{"compound": "FePO4 (ferric orthophosphate)", "space_group": "#82", "method": "r²SCAN+U", "volume [Å^3/atom]": 16.6, "experiment": "FePO4 (P3121): volume = 13.62 Å³/atom (173 K, diffraction)"}
{"compound": "anti-CdCl2-type dicesium oxide", "method": "DFT (r2SCAN)", "volume [Å^3/atom]": 34.2, "experiment": "volume = 33.10 Å³/atom (diffraction)"}
{"compound": "potassium chlorate(V) phase II", "space_group": "#160", "method": "DFT (r2SCAN)", "volume [Å^3/atom]": 16.2, "experiment": "KClO3 (P21/m): volume = 17.05 Å³/atom (diffraction)"}
{"compound": "Mn2VCl6", "space_group": "#162", "method": "DFT (PBE)", "volume [Å^3/atom]": 26.1}
{"compound": "TaCoSi", "space_group": "#62", "method": "DFT (PBE)", "volume [Å^3/atom]": 13.3}
{"compound": "LaF3 (lanthanum(III) fluoride)", "space_group": "#194", "system": "NSP calculation", "method": "DFT (r2SCAN)", "volume [Å^3/atom]": 13.8, "experiment": "LaF3 (P63/mmc): volume = 13.70 Å³/atom (diffraction)"}
{"compound": "ordered Cs0.5Li0.5IrSe2", "space_group": "#194", "method": "DFT (PBE)", "volume [Å^3/atom]": 22.5}
{"compound": "Ni2TaTe2", "space_group": "#62", "method": "r²SCAN+rVV10", "volume [Å^3/atom]": 19.8, "experiment": "volume = 19.68 Å³/atom (diffraction)"}
{"compound": "Pb2Mg5Se7", "space_group": "#166", "method": "r²SCAN+rVV10", "volume [Å^3/atom]": 22.7}
{"compound": "Na2NbO2", "space_group": "P63/mmc", "method": "DFT (r2SCAN)", "volume [Å^3/atom]": 13.9}
{"compound": "Sr4H2O3", "space_group": "#164", "system": "NSP calculation", "method": "DFT (PBE)", "volume [Å^3/atom]": 17.6}
{"compound": "hexagonal NiSe", "space_group": "P63/mmc", "method": "r²SCAN+rVV10", "volume [Å^3/atom]": 15.9, "experiment": "volume = 15.51 Å³/atom (diffraction)"}